DFT results

We ran r²SCAN+rVV10 on a neutral As-on-Sb antisite in InGa3As2Sb2 (space group Cmm2) (32-atom cell) and found that its calculated occupied-unoccupied gap is 0.060 eV. We ran vdW-DF2 on the (11-20) surface of Pb3Sn2STe4 (space group R3m) (4.4 Å film) and found that its electron affinity (EA) is 3.96 eV. We ran HISS on a (11$\bar{2}$0) slab of Ba1 Cd1 O1 S1 (space group #186) (6.3 Å thick) and found that its electron affinity (EA) is 2.06 eV. When the (101) surface of V3Mo2Ru (space group P4/mmm) (11.4 Å film) is calculated with r²SCAN+SOC (remark: doubtful: it includes the strain energy of another functional's geometry), the surface energy γ is 3.19 J/m². We ran HSE03 on Ta replacing Zr (next to 4 Al, 4 Pd and 4 Zr) in Al1 Pd2 Zr3 (space group #123) (1 in every 12 substituted) and found that its N(E) within ~0.4 eV of E$_F$ is 0.763 states/eV per atom. In the lab, HgSe (F-43m) shows a shear modulus of 14.8 GPa (isotropic average of measured elastic constants). We ran r2SCAN on wurtzite HgSe (space group P63mc) and found that its polycrystalline shear modulus in the Voigt-Reuss-Hill approximation is 13.28 GPa, its Young's modulus (Voigt–Reuss–Hill average) is 36.58 GPa, its c$_{11}$ is 68.41 GPa, its c$_{12}$ is 44.23 GPa, its c$_{13}$ is 35.43 GPa and its c$_{33}$ is 80.11 GPa. We ran rVV10 on the neutral W vacancy (site 2 of 3) in S2 Se6 Ta1 W3 (space group #25) (24-site supercell, all Δμ = 0 relative to the elemental phases) and found that its E$_f$ is 3.65 eV. We ran LDA on a neutral S vacancy (next to 1 Ag, 1 Y and 2 Zr) in YAgZrS4 (space group Imma) (28-atom cell, from the pure elements) (remark: doubtful: it includes the strain energy of another functional's geometry) and found that its E$_f$ is 3.92 eV.